Calculated properties

HSE predicts that trigonal CdHgSSe [P3m1, trigonal] (-0.8% uniaxial strain along [0001]) has a calculated band gap of 0.51 eV. As measured, Pd3Fe (Pm-3m) has a formation enthalpy of -63.99 kJ/mol (high-temperature direct synthesis calorimetry). vdW-DF predicts that tetragonal Pd<sub>3</sub>Fe [I4/mmm, tetragonal] (remark: doubtful: it includes the strain energy of another functional's geometry) has an energy of formation of -0.10 eV/atom.